Computed values

ScInAl2N4 (space group P2/m, monoclinic) by SevenNet-0 (machine-learned potential) => formation energy from the elements -0.95 eV/atom
MnCo4Ni3 (space group P-4m2) by DFT (PBEsol) (remark: doubtful: it includes the strain energy of another functional's geometry) => formation energy from the elements 0.03 eV/atom
Ga8PAs7 (space group Cm, monoclinic) by revPBE => formation energy from the elements -0.37 eV/atom
SnGeBiSb3Te8 (space group Pm, monoclinic) by MACE-MPA-0 (machine-learned potential) => formation energy from the elements -0.07 eV/atom
Si2GeN4 (space group P21/m, monoclinic) by PET-MAD-S 1.6+D3(BJ) (machine-learned potential) => formation energy from the elements -0.99 eV/atom
In6Ga2Se3S5, sheet by PET-OMat-S (machine-learned potential) => formation energy from the elements -0.55 eV/atom
chalcostibite copper antimony disulfide by r2SCAN meta-GGA => formation energy from the elements -0.34 eV/atom [expt.: formation enthalpy = -126.9 kJ/mol (powder, 298 K, EMF with a Cu+ solid electrolyte)]
marcasite iron ditelluride by r2SCAN meta-GGA (remark: doubtful: it includes the strain energy of another functional's geometry) => formation energy from the elements -0.07 eV/atom [expt.: formation enthalpy = -17.2 kcal/mol (298 K)]
LiSbTe2 (space group P-3m1, trigonal) by PET-MAD-S 1.6 (machine-learned potential) => formation energy from the elements -0.51 eV/atom
HfV2TiO8 (space group Cmm2) by DFT (PBE) => formation energy from the elements -2.71 eV/atom
WMoS2Se2 (space group Pm, monoclinic) by r2SCAN+D3(BJ) => formation energy from the elements -0.85 eV/atom
Pb2ZrHfO6 (space group R3m, rhombohedral) by r2SCAN meta-GGA => formation energy from the elements -2.81 eV/atom